Computed values

* K2GeAs2 [Ibam]: DFT (r2SCAN) average volume per atom 30.9 Å3/atom [experiment: volume = 30.58 Å³/atom (diffraction)]
* Ti3FeIrGa3 [P-6]: vdW-DF2 density of states N(E) averaged over approximately EF ± 0.4 eV 0.573 states/eV per atom